Computed values

Ag2NiO2 (C2/m, monoclinic) | GGA-PBE | largest atomic moment: 0.52 μB | magnetisation: 0.00 T | size of the spin polarisation at Fermi level: 0.0 % | lead of parallel spins over the best other order: -4 meV per magnetic atom
Mn3Sn (Cmcm) | r2SCAN meta-GGA (remark: the magnetic order is undecided) | largest atomic moment: 3.85 μB | magnetisation: 0.00 T | size of the spin polarisation at Fermi level: 0.0 % | lead of parallel spins over the best other order: -32 meV per magnetic atom; vs experiment: Mn3Sn (phase not stated): ordered moment = 3 μB (for Mn, approximate, non-collinear 120 degree order)
Mn5O8(OH)2 (Cm, monoclinic) | r²SCAN+U | largest atomic moment: 3.33 μB | magnetisation: 0.23 T | lead of parallel spins over the best other order: -18 meV per magnetic atom
Rb2CrMnAs2 (Pccm, orthorhombic) | r²SCAN+rVV10 | largest atomic moment: 4.02 μB | magnetisation: 0.00 T | size of the spin polarisation at Fermi level: 0.0 % | lead of parallel spins over the best other order: -173 meV per magnetic atom
Zn2Fe2S5 (P1, triclinic) | r2SCAN meta-GGA | largest atomic moment: 3.53 μB | magnetisation: 0.00 T | lead of parallel spins over the best other order: -317 meV per magnetic atom
K4IrO4 (I4/m) | r2SCAN meta-GGA | largest atomic moment: 1.17 μB | magnetisation: 0.00 T | lead of parallel spins over the best other order: -5 meV per magnetic atom
Tm3Lu3PtBi2 (P-62m) | r2SCAN meta-GGA (remark: 4f moments left out) | largest atomic moment: 0.28 μB | magnetisation: 0.18 T | size of the spin polarisation at Fermi level: 13 % | lead of parallel spins over the best other order: 19.7 meV per magnetic atom
CrVO3 (R32) | r²SCAN+U | largest atomic moment: 2.45 μB | magnetisation: 0.00 T | lead of parallel spins over the best other order: -21 meV per magnetic atom
AuCrS2 (R-3m, rhombohedral) | GGA-PBE | largest atomic moment: 2.56 μB | magnetisation: 0.00 T | lead of parallel spins over the best other order: -19 meV per magnetic atom
Cr3V2O10 (C2/m, monoclinic) | r²SCAN+U | largest atomic moment: 2.21 μB | magnetisation: 0.64 T | size of the spin polarisation at Fermi level: 100 % | lead of parallel spins over the best other order: 27.3 meV per magnetic atom
NaV2F6 (P4/nbm) | r2SCAN meta-GGA | largest atomic moment: 1.86 μB | magnetisation: 0.49 T | lead of parallel spins over the best other order: 1 meV per magnetic atom
Mn2AsBr (R-3m) | r²SCAN+U+rVV10 | largest atomic moment: 4.24 μB | magnetisation: 0.00 T | lead of parallel spins over the best other order: -226.1 meV per magnetic atom
KFe2As2 (I4/mmm) | r2SCAN meta-GGA | largest atomic moment: 2.86 μB | magnetisation: 0.00 T | size of the spin polarisation at Fermi level: 0.0 %
Mn5GeTe3 (P4/nmm, tetragonal) | r²SCAN+rVV10 | largest atomic moment: 4.15 μB | magnetisation: 0.00 T | lead of parallel spins over the best other order: -350 meV per magnetic atom
PbNiF6 (R-3, rhombohedral) | r²SCAN+U | largest atomic moment: 1.75 μB | magnetisation: 0.00 T | lead of parallel spins over the best other order: -3 meV per magnetic atom
YMgCo4 (F-43m, cubic) | r2SCAN meta-GGA | largest atomic moment: 1.72 μB | magnetisation: 0.75 T | size of the spin polarisation at Fermi level: 65 % | lead of parallel spins over the best other order: 63.6 meV per magnetic atom; vs experiment: ordered moment = 1 μB (for Co, spontaneous magnetization per Co atom)
PaURh2 (F-43m, cubic) | r2SCAN meta-GGA | largest atomic moment: 1.05 μB | magnetisation: 0.20 T | size of the spin polarisation at Fermi level: 56 % | lead of parallel spins over the best other order: 9 meV per magnetic atom
MnNi4Sn (F-43m) | r2SCAN meta-GGA | largest atomic moment: 3.97 μB | magnetisation: 0.85 T | size of the spin polarisation at Fermi level: 52 % | lead of parallel spins over the best other order: 126.4 meV per magnetic atom
iron(II) fluoride (P-3m1, trigonal) | r²SCAN+U+rVV10 | largest atomic moment: 3.49 μB | magnetisation: 0.65 T | lead of parallel spins over the best other order: -14 meV per magnetic atom; vs experiment: FeF2 (P42/mnm): ordered moment = 4 μB (for Fe, 23 K); FeF2 (amorphous): saturation moment per atom = 1.3 μB (film, approximate; saturated at high field, below 21 K, magnetization)
MnCo4Ga2Al (P4/mmm, tetragonal) | r2SCAN meta-GGA | largest atomic moment: 3.22 μB | magnetisation: 0.00 T | size of the spin polarisation at Fermi level: 0.0 % | lead of parallel spins over the best other order: -18 meV per magnetic atom
MnAlO2(OH)2 (Pm, monoclinic) | r2SCAN meta-GGA | largest atomic moment: 3.24 μB | magnetisation: 0.00 T | lead of parallel spins over the best other order: -48 meV per magnetic atom
BaCr(BO3)(CO3) (R3c, rhombohedral) | GGA-PBE | largest atomic moment: 2.35 μB | magnetisation: 0.00 T | lead of parallel spins over the best other order: 0.0 meV per magnetic atom
CuCrO(PO4) (C2/c, monoclinic) | r²SCAN+U | largest atomic moment: 2.43 μB | magnetisation: 0.28 T | lead of parallel spins over the best other order: -33.9 meV per magnetic atom
Ac2NiCoO6 (P4/mmm) | r²SCAN+U | largest atomic moment: 1.78 μB | magnetisation: 0.29 T | size of the spin polarisation at Fermi level: 100 % | lead of parallel spins over the best other order: 87 meV per magnetic atom